{"formula": "matlockite-type barium bromide fluoride", "sg": "P4/nmm", "xc": "HSE06", "theoretical band gap [eV]": 6.07, "measured": "band gap = 8.3 eV (excitation spectrum threshold)"}
{"formula": "Li4CdN2", "sg": "R3m", "xc": "G0W0 with spin-orbit coupling", "theoretical band gap [eV]": 1.97}
{"formula": "LiNaSb2Te4", "sg": "R-3m", "xc": "r2SCAN", "theoretical band gap [eV]": 0.97}
{"formula": "bismuth thiochloride", "sg": "Pmmn", "xc": "r²SCAN+rVV10", "theoretical band gap [eV]": 1.79, "measured": "BiSCl (Pnma): band gap = 1.9 eV (powder)"}
{"formula": "HgP2Se6Sn", "sg": "P21", "xc": "r²SCANh", "theoretical band gap [eV]": 2.16}
{"formula": "CrMg2MnTe4", "sg": "C2", "xc": "r²SCAN+rVV10", "theoretical band gap [eV]": 0.40}
{"formula": "Pb2ScTaO6", "sg": "R3", "xc": "HSE06", "theoretical band gap [eV]": 4.06}
{"formula": "NaLaO(OH)2", "sg": "P-1", "xc": "HSE06", "theoretical band gap [eV]": 5.40}
{"formula": "Ge4Pd3Th2", "sg": "Amm2", "xc": "r2SCAN", "theoretical band gap [eV]": 0.00}
{"formula": "F3K", "sg": "I4/mcm", "xc": "r²SCAN+rVV10", "theoretical band gap [eV]": 3.00}
{"formula": "Lu2OH2I2", "sg": "R3m", "xc": "HSE06", "theoretical band gap [eV]": 3.00}
{"formula": "Al2O6RbTa", "sg": "R-3", "xc": "HSE06", "theoretical band gap [eV]": 5.71}
{"formula": "F6H3N", "sg": "P21", "xc": "r²SCAN+D4", "theoretical band gap [eV]": 7.55}
{"formula": "B2C2Ca", "sg": "P4/mbm", "xc": "HSE06", "theoretical band gap [eV]": 0.00}
{"formula": "rubidium triborate", "sg": "C2/c", "xc": "r2SCAN", "theoretical band gap [eV]": 6.52}
{"formula": "krypton dichloride", "sg": "Ibam", "xc": "HSE06", "theoretical band gap [eV]": 3.81}
{"formula": "C3K2N3NaS3", "sg": "R3", "xc": "HSE06", "theoretical band gap [eV]": 5.46}
{"formula": "S2TeTl2", "sg": "Imm2", "xc": "HSE06", "theoretical band gap [eV]": 0.08}
{"formula": "Ba2ZrTe4", "sg": "Pbam", "xc": "r²SCAN+rVV10", "theoretical band gap [eV]": 0.58}
{"formula": "Br2NNb", "sg": "Imm2", "xc": "HSE06", "theoretical band gap [eV]": 1.46}
{"formula": "MnTe2Zr6", "sg": "P-62m", "xc": "r²SCAN+rVV10", "theoretical band gap [eV]": 0.00}
{"formula": "HgN2S2Th2", "sg": "P42/nmc", "xc": "HSE06", "theoretical band gap [eV]": 1.98}
{"formula": "Zr3SiO8", "sg": "I-42m", "xc": "DD-r²SCANH with spin-orbit coupling", "theoretical band gap [eV]": 6.48}
{"formula": "silver antimony diselenide", "sg": "R-3m", "xc": "r2SCAN", "theoretical band gap [eV]": 0.00, "measured": "AgSbSe2 (Fm-3m): band gap = 0.58 eV (298 K)"}